| formula | space group | case | method | result | experiment |
|---|---|---|---|---|---|
| In2Se3 | P-3m1 | - | r2SCAN+rVV10 | net magnetic moment μ 0.00 Bohr magnetons per atom | - |
| Ni3ZnAlGe5 | Immm | (112) face, without spin polarization | DFT-r2SCAN | specific surface energy 0.85 J/m^2 | - |
| LiBeSb | P63mc | - | DFT-r2SCAN | cell volume per atom 16.9 Å³ per atom | volume = 16.78 Å³/atom (diffraction) |
| PtHfO4 | P2/m | temperature: 300 | DFT-r2SCAN | r2SCAN BTE lattice thermal conductivity along c at 300 K 3.67 W/(m·K) | - |